Calculated properties

Task: estimate the LDA result for BaHgSi in P6<sub>3</sub>/mmc, hexagonal.
Answer: calculated band gap E<sub>g</sub> 0.00 eV

Task: estimate the r²SCAN result for Ir<sub>2</sub>Pt in P-3m1, trigonal.
Answer: Debye temperature Θ<sub>D</sub> from the average sound velocity 362.2 K

Q: What does PET-OMAD-S (machine-learned potential) give for Ti4S6SeTe in P3m1 (remark: doubtful: it includes the strain energy of another functional's geometry)?
A: The formation energy is -1.26 eV per atom.

Q: What does PBEsol give for ErHO in F-43m, cubic (remark: without LO-TO splitting)?
A: The ω<sub>max</sub>(Γ) is 1049 cm⁻¹.

Task: estimate the LDA result for N<sub>2</sub>SbU<sub>2</sub> in P-3m1, trigonal.
Answer: calculated band gap E<sub>g</sub> 0.00 eV

Q: What does PBEsol give for Ga2AsSb in R3m (+2% biaxial strain in the (10-10) plane)?
A: The density of electronic states g(E) within roughly 0.2 eV on either side of the Fermi level is 0.037 states/eV per atom, the E<sub>strained</sub> − E<sub>unstrained</sub> is 6.988 meV/atom and the mean in-plane stress σ<sub>∥</sub> (positive = tensile) is 2.247 GPa.

Task: estimate the AM05 result for CdRh<sub>7</sub> in Fm-3m, cubic.
Answer: volume 14.0 Å3/atom

Q: What does PBEsol give for AlCo<sub>2</sub>Ni in Fm-3m, cubic (-0.8% uniaxial strain along [111])?
A: The net magnetic moment μ is 0.58 μB per atom.

Q: What does WC give for B2 CoSi?
A: The density of electronic states g(E) within roughly 0.2 eV on either side of the Fermi level is 0.899 states/eV per atom, the average band velocity magnitude at E<sub>F</sub> is 2.479 10⁵ m/s, the spin polarization ratio near the Fermi energy is -54.06 % and the largest local spin magnetic moment μ<sub>spin</sub> is 0.487 μ_B.

Task: estimate the HSE06 result for Br<sub>6</sub>PbSbTl in P312, trigonal.
Answer: theoretical density 4.678 g/cm^3, mean distance to the closest neighbouring atom 2.903 Å, a-axis length 7.559 Å, lattice parameter c 7.265 Å and average of the 6 shortest interatomic distances from the Pb site 3.043 Å

Task: estimate the PBEsol result for Cd3Be2Se5 in Imm2.
Answer: formation energy -0.61 eV per atom

Q: What does LDA give for Al<sub>2</sub>GeNi<sub>2</sub>Ta in I4/mmm, tetragonal (remark: doubtful: it includes the strain energy of another functional's geometry)?
A: The formation energy is -0.44 eV per atom.

Task: estimate the r²SCAN result for CoFe<sub>7</sub> in I4/mmm, tetragonal.
Answer: C13 157.6 GPa, C33 235.4 GPa, C44 106.6 GPa, largest local spin magnetic moment μ<sub>spin</sub> 2.813 μ_B, orbital magnetic moment μ<sub>L</sub> of the most magnetic species 0.040 μ_B and Poisson's ratio (Hill) 0.320

Q: What does MS0 give for C<sub>10</sub>H<sub>7</sub>P<sub>3</sub> in P-1, triclinic?
A: The calculated band gap E<sub>g</sub> is 2.03 eV.

Q: What does PBEsol give for ordered Ba<sub>0.5</sub>Sr<sub>0.5</sub>Sn<sub>2</sub> in P2/m, monoclinic?
A: The volume is 33.2 Å3/atom.

Task: estimate the LDA result for BaCrLi<sub>2</sub>O<sub>4</sub> in I-42m, tetragonal (spins parallel).
Answer: calculated band gap E<sub>g</sub> 0.63 eV

Q: What does PBE+U give for Co<sub>2</sub>F<sub>2</sub>O<sub>3</sub>Rb<sub>2</sub> in Cm, monoclinic?
A: The formation energy is -1.93 eV per atom.

Task: estimate the PBEsol result for La2NiCuGe2 in P-6m2.
Answer: volume 21.0 Å3/atom

Q: What does BEEF-vdW give for Nd2AlNO3 in I4mm?
A: The volume is 12.5 Å3/atom.
Experimentally, Nd2AlNO3 (I4mm) has a volume of 12.28 Å³/atom (diffraction).

Task: estimate the HSE06 result for CdPSb in C2, monoclinic.
Answer: calculated direct band gap 1.312 eV

Q: What does r²SCAN give for AuGaO<sub>2</sub> in P6<sub>3</sub>/mmc, hexagonal?
A: The volume is 12.1 Å3/atom.

Q: What does MACE-MPA-0 (machine-learned potential) give for B<sub>2</sub>CZr in R-3m, rhombohedral?
A: The lowest optical phonon frequency at Γ (imaginary shown as negative) is -80.89 cm⁻¹.

Task: estimate the r²SCAN result for CuGaMg<sub>4</sub> in I422, tetragonal (+0.8% biaxial strain in the (110) plane).
Answer: a-axis length 6.590 Å, lattice parameter c 5.250 Å, theoretical density 3.357 g/cm^3, mean distance to the closest neighbouring atom 2.735 Å, min. Cu–1NN distance 2.625 Å and first-shell Cu bond distance (max.) 2.800 Å

Task: estimate the PET-OMAD-S (machine-learned potential) result for N<sub>2</sub>TaZr in Pmma, orthorhombic.
Answer: volume 11.0 Å3/atom

Task: estimate the LDA result for Mn<sub>3</sub>RuV<sub>4</sub> in Pmmm, orthorhombic.
Answer: calculated band gap E<sub>g</sub> 0.00 eV

Task: estimate the HSE06 result for Al<sub>4</sub>CaCuGe<sub>2</sub> in R-3m, rhombohedral.
Answer: density of electronic states g(E) within roughly 0.2 eV on either side of the Fermi level 0.157 states/eV per atom

Q: What does r2SCAN+rVV10 give for Mo<sub>2</sub>Se<sub>3</sub>Te<sub>3</sub>Ti in P3m1, trigonal?
A: The volume is 23.4 Å3/atom.

Task: estimate the r2SCAN+SOC result for Al<sub>2</sub>Rh<sub>2</sub>Sn in P-3m1, trigonal (on the lattice of Rh2In2Sn).
Answer: density of electronic states g(E) within roughly 0.2 eV on either side of the Fermi level 0.457 states/eV per atom

Task: estimate the PBEsol result for CaCu<sub>4</sub>Mg<sub>4</sub>Sc in P-1, triclinic.
Answer: volume 19.5 Å3/atom

Q: What does HSE06 give for Pb<sub>6</sub>S<sub>2</sub>SeTe<sub>3</sub> in C2/m, monoclinic (-0.75% biaxial strain in the (001) plane)?
A: The calculated direct band gap is 1.040 eV and the median of the energy distribution of optical transitions is 2.786 eV.

Task: estimate the r²SCAN result for MgPb<sub>2</sub>Se<sub>5</sub>Sn<sub>2</sub> in R3m, rhombohedral.
Answer: calculated band gap E<sub>g</sub> 0.17 eV

Q: What does r²SCAN give for AsIn<sub>4</sub>NP<sub>2</sub> in P3m1, trigonal?
A: The theoretical density is 5.344 g/cm^3, the mean distance to the closest neighbouring atom is 2.423 Å, the a-axis length is 4.053 Å, the lattice parameter c is 13.32 Å and the average of the 4 shortest interatomic distances from the P site is 2.524 Å.